We ran r2SCAN on Sn7Si in R3m, no. 160 (+0.75% biaxial strain in the (11-20) plane) and found that its lowest optical phonon at the zone centre (negative if imaginary) is 31.72 cm⁻¹.

When MgSb2 in Immm is calculated with PET-MAD-S 1.6 (machine-learned potential), the lowest optical phonon at the zone centre (negative if imaginary) is -61.31 cm⁻¹.

We ran MACE-MPA-0 (machine-learned potential) on Sr3CaS4 in Pm-3m and found that its Poisson's ratio (Hill average) is 0.225, its longitudinal speed of sound in a polycrystal is 5.397 km/s, its transverse speed of sound in a polycrystal is 3.215 km/s and its elastic Debye temperature is 354.1 K.

When HIrS2 in R3m is calculated with PBEsol, the hole mass (harmonic mean over directions) is 0.922 m_e.

We ran LDA on W6PtGa in Pm-3, no. 200 and found that its volume is 15.0 Å³ per atom.

We ran HSE06 on Ca3SnF2 in Cmcm, no. 63 and found that its calculated band gap is 1.48 eV.

When half-Heusler TiIrAs (-1% biaxial strain in the (001) plane) is calculated with HSE06, the calculated smallest direct gap is 1.600 eV.

When NaBC in P63/mmc (+3% biaxial strain in the (0001) plane) is calculated with HSE06, the calculated band gap is 1.92 eV.

We ran rVV10 on ScInSb2Se6 in R3m, no. 160 (remark: without LO-TO splitting) and found that its highest zone-center phonon frequency is 244 cm⁻¹.

In experiments on IrF3 (R-3c), the formation enthalpy is -1013 kJ/mol for Ir2F6 (0 K). When iridium trifluoride (IrF3) in R-3c, no. 167 is calculated with PBEsol, the formation energy is -1.25 eV per atom.

We ran r2SCAN on Ga2Al2N3P in Cmm2, no. 35 and found that its calculated smallest direct gap is 0.463 eV.

When ZnAu2Al in P4/mmm, no. 123 is calculated with PBEsol (remark: without LO-TO splitting), the highest zone-center phonon frequency is 250 cm⁻¹.

When Ti4WRu3 in P4/mmm, no. 123 is calculated with SevenNet-l3i5 (machine-learned potential), the bulk modulus is 221 GPa.

When Pt7Ni2 in P-31m, no. 162 (+0.8% biaxial strain in the (11-20) plane) is calculated with EV93, the net magnetic moment is 0.43 μB per atom.

We ran HSE06 on Lu2Mn3NiSn4 in C222, no. 21 and found that its density of states within about 0.2 eV of the Fermi level is 0.341 states/eV per atom, its spin polarisation near the Fermi level is -43.45 % and its largest spin moment on one atom is 4.298 μB.

We ran r2SCAN on LiCu2VS4 in P-42m, no. 111 (remark: doubtful) and found that its hole mass (harmonic mean over directions) is 0.845 m_e.